Calculated properties

L12 Fe$_3$Pd, no spin by GGA-PBEsol => average volume per atom 11.0 Å^3/atom [measured: Fe3Pd (Pm-3m): volume 13.91 Å³/atom (diffraction)]
ordered W$_{0.5}$Mo$_{0.5}$Se$_2$ (P-6m2, No. 187), +0.75% biaxial strain in the (0001) plane by PBE+D3(BJ) => min. optical phonon freq. at Γ (imag. as negative) 28.35 cm-1
Mg6CdFeO8 (P4/mmm), +1% biaxial strain in the (001) plane by GGA-PBE => average volume per atom 10.5 Å^3/atom
ordered W$_{0.8}$Mo$_{0.2}$N (P-6m2, No. 187) by PET-MAD-S 1.6 (machine-learned potential) => second-order elastic constant C$_{44}$ 83.78 GPa
RbLuAsI (R3m, No. 160), at 4 GPa by GGA-PBE => directional harmonic mean hole mass ⟨1/m$_h$*⟩⁻¹ 0.745 m0
wurtzite InN, +1.5% uniaxial strain along [0001] by vdW-DF-cx (remark: without LO-TO splitting) => top zone-centre optical mode 535 cm-1 [measured: InN (F-43m): highest zone-centre phonon 457 cm⁻¹ (film, Raman scattering)]
ScCu$_2$InO$_4$ (scandium copper indium oxide) (C2/m, No. 12), +3% biaxial strain in the (010) plane by PBEsol+U => average volume per atom 13.8 Å^3/atom
CdSnGe2O4 (Cm) by HSE06@PBE => theoretical band gap 1.69 eV
SnPtSe4, sheet by GGA-PBE => ionization potential (IP) 5.91 eV
Cd$_3$Sn$_5$O$_8$ (cadmium tin oxide) (Imm2, No. 44) by DFT-LDA (remark: doubtful: the gap is so narrow that the bands may be inverted) => electron effective mass m* 1.58 m0
Bi$_4$AsO$_4$I (C2/m, No. 12), +2.25% uniaxial strain along [100] by SevenNet-l3i5 (machine-learned potential) => E$_{strained}$ − E$_{unstrained}$ 1.910 meV atom⁻¹, uniaxial stress (tension positive) 1.264 GPa
LiMg (P4/mmm) by WC => average volume per atom 20.1 Å^3/atom
ordered Sn$_{0.5}$Ge$_{0.5}$Sb$_2$Se$_4$ (Cm, No. 8) by GGA-PBEsol => average volume per atom 26.9 Å^3/atom
ordered Cd$_{0.2}$Zn$_{0.8}$S$_{0.8}$Se$_{0.2}$ (R3m, No. 160), +1.5% biaxial strain in the (0001) plane, other dimensions held by GGA-PBE => electron effective mass m* 0.14 m0
Pd-Co-Ni compound Pd$_2$CoNi (P-6m2, No. 187) by GGA-PBEsol => formation enthalpy 0.10 eV per atom
Ca$_3$Ru$_2$S$_7$ (calcium ruthenium sulfide) (C2/m, No. 12), at 1 GPa by r²SCAN => density of states N(E) averaged over approximately E$_F$ ± 0.4 eV 0.417 states/eV per atom
WZ GaAs by GGA-PBE => polycrystalline shear modulus in the Voigt-Reuss-Hill approximation 38.85 GPa, Young's modulus E in the Hill approximation 96.25 GPa, E − E$_{ZB}$ 11.05 meV atom⁻¹, ν$_{VRH}$ 0.239, empirical-model Hv 5.867 GPa, longitudinal wave velocity of the polycrystalline aggregate 4.755 km s⁻¹ [measured: GaAs (F-43m): Young's modulus 117 GPa, Poisson's ratio 0.24, Knoop hardness 7.35 GPa (Knoop microindentation), longitudinal speed of sound 5.2 km/s (293 K); GaAs (zincblende, F-43m): shear modulus 48.8 GPa (isotropic polycrystal average)]
PtAu (P4/mmm), +0.5% biaxial strain in the (110) plane by EAM (force field) => E$_{strained}$ − E$_{unstrained}$ 0.894 meV atom⁻¹, ⟨σ$_∥$⟩ (tension positive) 0.705 GPa
PtHg4 (Im-3m) by SevenNet-0 (machine-learned potential) => average volume per atom 26.3 Å^3/atom [measured: volume 23.67 Å³/atom (diffraction)]
Hf-Pd compound HfPd$_2$ (I4/mmm, No. 139), +2.4% biaxial strain in the (001) plane by WC (remark: without LO-TO splitting) => top zone-centre optical mode 191 cm-1
VOCl (Pmmn, No. 59), +2.25% biaxial strain in the (001) plane by r²SCAN+D3(BJ) => a 3.395 Å, b-axis lattice constant 3.824 Å, c-axis lattice parameter 7.708 Å, density 3.398 g/cm^3, mean distance to the closest neighbouring atom 2.114 Å, shortest V nearest-neighbour distance 1.981 Å [measured: VOCl (orthorhombic Pmmn, paramagnetic): a = 3.77, b = 3.297, c = 7.907 Å (150 K, neutron powder diffraction, on the paper's own axes); unstrained VOCl (FeOCl type, Pmmn): density 3.44 g/cm³ (293 K, pycnometry)]
Pb$_2$SnHf$_3$O$_9$ (lead tin hafnium oxide) (P4/mmm, No. 123) by GGA-PBE => directional harmonic mean hole mass ⟨1/m$_h$*⟩⁻¹ 0.466 m0
TaNbO5 (Pmm2), +2.4% shear strain between [100] and [010] by DFT-LDA => theoretical minimum direct energy gap 2.578 eV
PbZnI4 (P3m1), -2.4% biaxial strain in the (0001) plane by CHGNet 0.3.0+D3(BJ) (machine-learned potential) => average volume per atom 34.7 Å^3/atom